First-principles data

Compound & Space group & Case & Functional & Remark & Result & experiment \\
\hline
Ti-Ni-Ag-Al compound Ti$_{3}$NiAg$_{2}$Al$_{15}$ & Cm & - & EAM (force field) & doubtful: it relaxed to a cell whose proportions differ from the given one's by over 8% & bulk modulus K 78 GPa & - \\
ordered AlP$_{0.5}$As$_{0.5}$(110) surface & I$\bar{4}$2d & 5.9 Å slab & HSE & - & conduction band minimum below the vacuum level 4.9 eV & - \\
Ta-Pd-Zn compound TaPdZn$_{2}$ & P4/mmm & (110) surface plane, 6.1 Å slab & r2SCAN+SOC & - & specific surface energy 1.9 J/m2 & - \\
Co-Cu compound Co$_{6}$Cu & C2/m & - & MACE-MPA-0 (machine-learned potential) & - & V/N 11 Å³/atom & - \\
Ti-Au-Zn compound Ti$_{4}$AuZn & P4/mmm & (110) surface plane, 4.2 Å slab & r²SCAN & - & calculated band-gap energy 0.0 eV & - \\
wolfram (W) & Im$\bar{3}$m & Re$_\text{W}$ defect, site fraction 1/32 & GGA-PBEsol & - & substitutional energy 0.2 eV & - \\
Au-Al compound Au$_{2}$Al & Fm$\bar{3}$m & - & r²SCAN & - & V/N 18 Å³/atom & - \\
titanium vanadium germanide TiVGe & I4/mmm & (001) surface plane, 6.9 Å slab & r2SCAN+D3(BJ) & - & specific surface energy 2.1 J/m2 & - \\
TiRh2Ni & P4/mmm & Cu substituting for Ni, 1 in 8 & r²SCAN & - & D(E) averaged from about 0.4 eV below to about 0.4 eV above E$_{F}$ 0.841 states/eV per atom & - \\
BaMg2As2 & I4/mmm & (100) surface, 8.6 Å film & GGA-PBEsol & - & ionisation energy 3.7 eV & - \\
scandium hafnium tin carbide Sc$_{3}$HfSn$_{2}$C$_{2}$ & P3m1 & (11$\bar{2}$0) surface plane, 8.3 Å slab & HSE & doubtful: it includes the strain energy of another functional's geometry & specific surface energy 1.8 J/m2 & - \\
ordered ZrS$_{1.75}$Se$_{0.25}$ & Cm & 2D form, 3 layers thick & HSE06+D3 & - & calculated direct band gap 1.722 eV & - \\
Cr-Au-Ag compound CrAu$_{12}$Ag$_{3}$ & P4/mmm & - & mBEEF & - & D(E) averaged from about 0.4 eV below to about 0.4 eV above E$_{F}$ 0.321 states/eV per atom; spin polarisation of the electronic states near the Fermi level 6.34 %; maximum local spin moment 3.925 Bohr magnetons & - \\
tetragonal manganese mononitride & - & - & r2SCAN+rVV10 & - & D(E) averaged from about 0.4 eV below to about 0.4 eV above E$_{F}$ 0.305 states/eV per atom; maximum local spin moment 3.446 Bohr magnetons & MnN (θ, tetragonally distorted rocksalt, I4/mmm): ordered moment = 3.3 μB (for Mn, 298 K, neutron powder diffraction) \\
Ti4PdS8 & F-43m & neutral Pd vacancy, 52-atom cell & HSE & - & calculated gap between the highest occupied and lowest unoccupied levels 0.000 eV & - \\
Co-Pt-Ni compound Co$_{2}$PtNi$_{8}$ & C2/m & (100) surface plane, 6.1 Å slab & GGA-PBEsol & - & magnetic moment 0.9 Bohr magnetons per atom & - \\
titanium niobium silicide Ti$_{5}$Nb$_{5}$Si$_{6}$ & Cm & neutral Va$_\text{Si}$ defect (site 1 of 4), relative to the pure elements, supercell of 48 atoms & HSE & doubtful: it includes the strain energy of another functional's geometry & formation energy 4.1 eV & - \\
titanium zirconium molybdenum carbide Ti$_{2}$ZrMoC$_{4}$ & R3m & - & GGA-PBEsol & - & D(E) averaged from about 0.4 eV below to about 0.4 eV above E$_{F}$ 0.293 states/eV per atom & - \\
InB$_{3}$N$_{4}$(11$\bar{2}$0) surface & P3m1 & 5.5 Å slab & r²SCAN & doubtful: the cells may differ in a second way, such as a distortion that only some of them made, so their differences needn't come from the stated change & conduction band minimum below the vacuum level 4.0 eV & - \\
enargite-type copper(I) tetrathiophosphate & - & - & HSE & - & a-axis length 7.294 Å; b-axis lattice constant 6.347 Å; cell length c 6.082 Å & a = 7.289, b = 6.334, c = 6.083 Å (single crystal, 296 K, single-crystal XRD, on the paper's own axes) \\
Fr-Pb-Bi compound FrPbBi & Imm2 & (100) surface plane, 10.3 Å slab & r²SCAN & - & conduction band minimum below the vacuum level 2.5 eV & - \\
W-Cr-Mn compound WCrMn$_{4}$ & F$\bar{4}$3m & Cu$_\text{Cr}$ defect, site fraction 1/4 & HSE & - & spin polarisation of the electronic states near the Fermi level 8.16 %; net magnetic moment of the simulation cell (spin only) 28.57 Bohr magnetons; maximum local spin moment 2.762 Bohr magnetons & - \\
Cs4Au2AsSb & Amm2 & - & HSE & - & calculated maximum gap around the Fermi energy 1.584 eV; calculated gap between the highest occupied and lowest unoccupied levels 1.584 eV & - \\
Sr-Cu-Ga compound Sr$_{2}$CuGa & R3m & - & WC & - & D(E) averaged from about 0.2 eV below to about 0.2 eV above E$_{F}$ 0.734 states/eV per atom; average band velocity magnitude at E$_{F}$ 3.238 10⁵ m/s & - \\